Ba2SrHf3O9 (Cmmm), at 5 GPa; DFT (PBEsol); atomic volume: 13.7 Å^3/atom
lithium calcium gallium arsenide LiCaGaAs₂ (P3m1), -3.6% biaxial strain in the (0001) plane; PBE+D3; atomic volume: 20.0 Å^3/atom
beryllium cadmium oxide Be₃CdO₄ (Pm), +3% biaxial strain in the (001) plane, other dimensions held; DFT (PBEsol); average nearest-neighbor distance ⟨dNN⟩: 1.687 Å; shortest Cd–neighbor distance in the first coordination shell: 2.180 Å; distance from cadmium to the furthest atom in its first coordination sphere: 2.213 Å
ScBiRu2O6 (P4/mmm); PET-OMat-S (machine-learned potential) (remark: without LO-TO splitting); highest Γ-point phonon frequency: 869 cm-1
titanium tantalum niobium carbide TiTa₂NbC₄ (P2/m); r2SCAN meta-GGA; E_form: -0.84 eV atom⁻¹
lead carbide Pb₃C₅ (P3m1); DFT-LDA; calculated energy gap: 0.00 eV
hafnium molybdenum nitride HfMo₂N₃ (P3̄m1); BLYP; electronic density of states near the Fermi level (within about 0.4 eV): 0.365 states/eV per atom
cubic germanium(II) selenide; DFT-LDA; atomic volume: 21.0 Å^3/atom [measured: GeSe (Pnma): volume = 22.57 Å³/atom (diffraction)]
lead hafnium titanium oxide Pb₂HfTiO₆ (P4/mmm); MACE-MPA-0 (machine-learned potential); atomic volume: 13.5 Å^3/atom
magnesium zinc oxide MgZnO₂ (Pm), -0.75% biaxial strain in the (001) plane; DFT (PBE); distance from magnesium to the furthest atom in its first coordination sphere: 1.998 Å; lattice strain perpendicular to the (001) planes: 0.763 %
titanium platinum palladium silicide Ti₄Pt₃PdSi₈ (Pm); optB88-vdW; calculated energy gap: 0.00 eV
PbSiGe₂ (Pmm2), +4.5% shear strain between [100] and [001]; DFT (PBE); electronic density of states near the Fermi level (within about 0.2 eV): 0.082 states/eV per atom
aluminum orthotantalate (Pc); r2SCAN meta-GGA; E_form: -3.17 eV atom⁻¹
scandium gallium aluminum antimonide Sc₂GaAl₂Sb₅ (P1), Cm order with 42% unlike pairs; LAK; calculated energy gap: 1.07 eV
zirconium platinum nickel silicide ZrPt₂NiSi₄ (Pm), +2.4% uniaxial strain along [001]; PET-OMat-S (machine-learned potential); atomic volume: 15.7 Å^3/atom
MnFe₂PtNi₈ intermetallic (Pmm2); DFT (PBEsol); cell length a: 3.550 Å; b-axis length: 3.556 Å; length of lattice vector c: 10.59 Å; calculated density: 10.32 g/cm^3; average nearest-neighbor distance ⟨dNN⟩: 2.471 Å
beta-GaS (P63/mmc), +1.5% biaxial strain in the (0001) plane; PBE+D3(BJ); lowest zone-centre optic mode frequency (negative when imaginary): 24.10 cm-1
LaB6 (Pm-3m), at 5 GPa; PET-MAD-S 1.6 (machine-learned potential); lowest zone-centre optic mode frequency (negative when imaginary): 147.8 cm-1
SnSi7 (P-4m2), on the lattice of GeSi7; GFN1-xTB (tight binding); C44: 37.29 GPa; Hill-averaged Poisson ratio: 0.342; isotropic aggregate VP: 7.064 km/s; polycrystalline shear wave velocity: 3.463 km/s; Debye temperature from elastic constants: 411.7 K
Sr₂Cl₂BrI (R3m), +3.6% biaxial strain in the (0001) plane, other dimensions held; HSE06@PBE; calculated lowest direct band-gap energy E_dir: 5.013 eV
copper chromium fluoride Cu₂CrF₆ (P4₂/mnm); PBE+U; largest local magnetic moment (spin contribution): 2.960 μ_B
Fe₃Co₂Ni intermetallic (Cmmm), +1% biaxial strain in the (001) plane; EAM (force field) (remark: doubtful: it relaxed to a cell whose proportions differ from the given one's by over 8%); atomic volume: 11.5 Å^3/atom
chromium indium tin germanide Cr₁₀In₂SnGe₃ (Fmm2); DFT (PBE); E_form: 0.27 eV atom⁻¹
potassium scandium titanium oxide KScTi₂O₆ (Fm3̄m); DFT-LDA; atomic volume: 11.0 Å^3/atom